First-principles data

monoclinic Nb₂AsP (No. 8) (under uniaxial strain of -3% in the [100] direction) was studied in r2SCAN, where its V/N equals 16 Å³ per atom.
wurtzite GaP (P63mc) was studied in r2SCAN, where its V/N equals 21 Å³ per atom. As measured, GaP (F-43m) has a volume of 20.24 Å³/atom (diffraction).
Within r2SCAN, tetragonal La₂SbF₂Cl (No. 99) (remark: without LO-TO splitting) is found to have a highest-frequency Γ mode without LO–TO splitting of 285 1/cm.
Within PET-MAD-S 1.6+D3(BJ) (machine-learned potential), monoclinic YInGa₄N₆ (No. 8) (+3.6% (010) biaxial strain, out-of-plane dimension fixed) is found to have an E(ε) − E(0) of 36.97 meV per atom and an avg. in-plane stress (+ = tension) of 11.96 GPa.
Within PBE, rhombohedral AgInS₂ (No. 166) (remark: without LO-TO splitting) is found to have a highest-frequency Γ mode without LO–TO splitting of 252 1/cm.
Within EAM (force field), monoclinic TaW₆ (No. 12) ((001)-plane biaxial strain: -1.2%) is found to have a V/N of 16 Å³ per atom.
rhombohedral Mg₂CdZnO₄ (No. 166) was studied in RPBE, where its electron effective mass equals 0.23 m₀.
Within rSCAN, orthorhombic HfSnO₄ (No. 65) (under uniaxial strain of +2% in the [010] direction) is found to have an electron effective mass of 0.36 m₀.
cubic perovskite ScRh₃B was studied in PBEsol (remark: doubtful: the average over energy may be far from the value at the Fermi level itself, and can even change the other way), where its electronic DOS in a window of about ±0.2 eV centered on the Fermi energy equals 0.636 states/eV per atom.
rhombohedral Ba₂LaRuO₆ (No. 148) was studied in PBEsol (remark: not the ground state), where its V/N equals 15 Å³ per atom. In the lab, Ba2LaRuO6 (P-1) shows a volume of 15.59 Å³/atom (diffraction).
cubic perovskite BaTiO₃ (strained +0.75% in shear between [110] and [001]) was studied in rigid-ion Morse (force field) (remark: without LO-TO splitting), where its highest-frequency Γ mode without LO–TO splitting equals 647 1/cm. Experimentally, unstrained BaTiO3 (P4mm) has a highest zone-centre phonon of 519 cm⁻¹ (polycrystal, Raman).
Within vdW-DF-cx, cubic TiCo (No. 221) ((001)-plane biaxial strain: +1.5%) (remark: doubtful) is found to have an E(ε) − E(0) of 2.421 meV per atom and an avg. in-plane stress (+ = tension) of 2.057 GPa.
PbCl2 (Fm-3m) (-1.5% uniaxial strain along [110]) was studied in PBEsol, where its calculated smallest direct gap equals 3.851 eV. Experimentally, unstrained PbCl2 (orthorhombic, Pnma) has a band gap of 4.88 eV (298 K).
Ge3Sn (Fm-3m) was studied in WC, where its V/N equals 21 Å³ per atom.
trigonal Sn₂GePb₅ (No. 156) was studied in PBEsol (remark: without LO-TO splitting), where its highest-frequency Γ mode without LO–TO splitting equals 168 1/cm.
Ni3Ga4 (C2/m) was studied in PBE, where its electronic DOS in a window of about ±0.2 eV centered on the Fermi energy equals 0.475 states/eV per atom.